First-principles data

compound & symmetry & system & theory & result & observed \\
\hline
Rb₄TiPtBr₁₂ & P-3m1 & under biaxial strain of -1.6% in the (0001) plane & PBEsol & lattice constant a 7.143 Å; lattice constant c 12.71 Å; density 4.563 g/cm³; mean distance to the nearest neighbour 2.719 Å; shortest distance from Br to its first shell of neighbours 2.470 Å; longest distance from Br to its first shell of neighbours 2.497 Å & - \\
Ta₂NbCN₂ & Pm & uniaxial strain ε = +0.75% along [010] & r²SCAN & lattice constant a 5.203 Å; lattice constant b 2.949 Å; lattice constant c 5.280 Å; density 11.65 g/cm³; mean distance to the nearest neighbour 2.092 Å; shortest distance from N to its first shell of neighbours 2.032 Å & - \\
NbVSe₂Te₂ & P-6m2 & external pressure of 3 GPa & PBE+D3(BJ) & lattice constant a 3.368 Å; lattice constant c 12.73 Å; density 7.393 g/cm³; mean distance to the nearest neighbour 2.626 Å & - \\
Ti2V2Si3Ge & Pmm2 & -3% uniaxial strain along [001] & PBEsol & lattice constant a 3.521 Å; lattice constant b 4.307 Å; lattice constant c 7.188 Å; density 5.401 g/cm³; mean distance to the nearest neighbour 2.480 Å; shortest distance from Ti to its first shell of neighbours 2.508 Å & - \\
Zr₂Ti₄NbN₇ & R-3m & under biaxial strain of +1.5% in the (0001) plane & PBE & lattice constant a 3.142 Å; lattice constant c 52.46 Å; density 6.272 g/cm³; mean distance to the nearest neighbour 2.193 Å; shortest distance from Zr to its first shell of neighbours 2.254 Å; longest distance from Zr to its first shell of neighbours 2.262 Å & - \\
3R-WS₂ & - & under biaxial strain of -2.25% in the (0001) plane & PBE+D3(BJ) & lattice constant a 3.086 Å; lattice constant c 18.31 Å; density 8.178 g/cm³; mean distance to the nearest neighbour 2.394 Å; shortest distance from W to its first shell of neighbours 2.394 Å; longest distance from W to its first shell of neighbours 2.394 Å & unstrained WS2 (3R, R3m): a = 3.16, c = 18.45 Å, density = 7.73 g/cm³ \\
TiTaSi₄ & Amm2 & uniaxial strain ε = +0.5% along [010] & PBEsol & lattice constant a 3.568 Å; lattice constant b 3.545 Å; lattice constant c 13.55 Å; density 6.610 g/cm³; mean distance to the nearest neighbour 2.505 Å; shortest distance from Ta to its first shell of neighbours 2.611 Å & - \\
Ir₂Se₃ & Pbcn & under biaxial strain of -1.5% in the (001) plane & PBEsol & lattice constant a 8.750 Å; lattice constant b 6.224 Å; lattice constant c 6.532 Å; density 11.60 g/cm³; mean distance to the nearest neighbour 2.436 Å; shortest distance from Ir to its first shell of neighbours 2.430 Å & - \\
SiO₂ & C2 & under biaxial strain of -1% in the (001) plane & PBE & lattice constant a 7.587 Å; lattice constant b 11.94 Å; lattice constant c 4.983 Å; density 1.924 g/cm³; mean distance to the nearest neighbour 1.625 Å; shortest distance from O to its first shell of neighbours 1.613 Å & unstrained SiO2 (hexagonal): density = 2650 kg/m³ (298 K) \\
PrAlSn & I41md & -3% biaxial strain in the (001) plane & PBE & lattice constant a 4.326 Å; lattice constant c 16.36 Å; density 6.217 g/cm³; mean distance to the nearest neighbour 2.845 Å; shortest distance from Al to its first shell of neighbours 2.603 Å; longest distance from Al to its first shell of neighbours 2.642 Å & - \\
ZrTi4Nb3N8 & R3m & at 10 GPa & LDA & lattice constant a 2.994 Å; lattice constant c 59.19 Å; density 7.301 g/cm³; mean distance to the nearest neighbour 2.102 Å & - \\
ordered SnS₁.₅Se₀.₅ & P3m1 & - & PBE+D3(BJ) & lattice constant a 3.709 Å; lattice constant c 23.43 Å; density 4.907 g/cm³; mean distance to the nearest neighbour 2.612 Å & - \\
Li2SnF6 & P-31m & -0.5% uniaxial strain along [11-20] & PBE & lattice constant a 5.043 Å; lattice constant c 4.637 Å; density 4.021 g/cm³; mean distance to the nearest neighbour 2.017 Å; shortest distance from Li to its first shell of neighbours 2.047 Å; longest distance from Li to its first shell of neighbours 2.059 Å & unstrained Li2SnF6 (α, Li2ZrF6 type, P-31m): a = 4.95, c = 4.56 Å (low-temperature phase) \\
Zr2O3S & Pmm2 & +2% biaxial strain in the (001) plane & PBE & lattice constant a 4.036 Å; lattice constant b 7.390 Å; lattice constant c 6.908 Å; density 4.231 g/cm³; mean distance to the nearest neighbour 2.117 Å; shortest distance from S to its first shell of neighbours 2.586 Å & - \\
Cu3AsS4 & Pmn21 & -1% biaxial strain in the (001) plane & PBE & lattice constant a 7.409 Å; lattice constant b 6.431 Å; lattice constant c 6.237 Å; density 4.401 g/cm³; mean distance to the nearest neighbour 2.282 Å; shortest distance from Cu to its first shell of neighbours 2.283 Å & Cu3AsS4 (Pmn21): a = 7.413, b = 6.44, c = 6.158 Å (diffraction, on the paper's own axes); unstrained Cu3AsS4 (enargite, Pmn21): density = 4.463 g/cm³ (299 K) \\
NiAs-type MoN & P63/mmc & +0.5% biaxial strain in the (0001) plane & PBEsol & lattice constant a 2.847 Å; lattice constant c 5.623 Å; density 9.253 g/cm³; mean distance to the nearest neighbour 2.163 Å; shortest distance from Mo to its first shell of neighbours 2.163 Å; longest distance from Mo to its first shell of neighbours 2.163 Å & unstrained MoN (hexagonal): density = 9.18 g/cm³ (theoretical density) \\
MnWSb₂ & P-3m1 & external pressure of 3 GPa & PBE & lattice constant a 3.920 Å; lattice constant c 5.951 Å; density 10.11 g/cm³; mean distance to the nearest neighbour 2.687 Å; shortest distance from Sb to its first shell of neighbours 2.664 Å; longest distance from Sb to its first shell of neighbours 2.755 Å & - \\
galena (PbS) & Fm-3m & external pressure of 1 GPa & r²SCAN & lattice constant a 5.942 Å; density 7.576 g/cm³; mean distance to the nearest neighbour 2.971 Å; shortest distance from Pb to its first shell of neighbours 2.971 Å; longest distance from Pb to its first shell of neighbours 2.971 Å; change in volume -1.647 % & PbS (Fm-3m) at ambient pressure: a = 5.93 Å (powder X-ray diffraction); PbS (cubic, Fm-3m) at ambient pressure: density = 7.5 g/cm³ \\
ordered In₀.₅Ga₀.₂₅Al₀.₂₅N & I-42m & - & PBE & lattice constant a 4.733 Å; lattice constant c 9.589 Å; density 5.913 g/cm³; mean distance to the nearest neighbour 1.996 Å & - \\
ordered W₀.₅Mo₀.₅Se₂ & Pmmn & uniaxial strain ε = -3% along [001] & PBE+D3(BJ) & lattice constant a 3.300 Å; lattice constant b 12.81 Å; lattice constant c 5.510 Å; density 8.490 g/cm³; mean distance to the nearest neighbour 2.508 Å; shortest distance from W to its first shell of neighbours 2.508 Å & - \\
B₂NP & R3m & under biaxial strain of +2% in the (0001) plane & PBE & lattice constant a 2.973 Å; lattice constant c 14.40 Å; density 3.010 g/cm³; mean distance to the nearest neighbour 1.708 Å; shortest distance from P to its first shell of neighbours 1.877 Å; longest distance from P to its first shell of neighbours 1.958 Å & - \\
ordered In₀.₅Ga₀.₅P & P3m1 & - & PBEsol & lattice constant a 3.986 Å; lattice constant c 6.593 Å; density 4.512 g/cm³; mean distance to the nearest neighbour 2.405 Å; shortest distance from P to its first shell of neighbours 2.356 Å; longest distance from P to its first shell of neighbours 2.544 Å & - \\
MnFe₃ & P-6m2 & - & PBEsol & lattice constant a 2.436 Å; lattice constant c 7.720 Å; density 9.315 g/cm³; mean distance to the nearest neighbour 2.385 Å & - \\
GeSc₂Se₂Te₂ & Imm2 & - & PBEsol & lattice constant a 5.567 Å; lattice constant b 5.714 Å; lattice constant c 11.16 Å; density 5.384 g/cm³; mean distance to the nearest neighbour 2.688 Å & - \\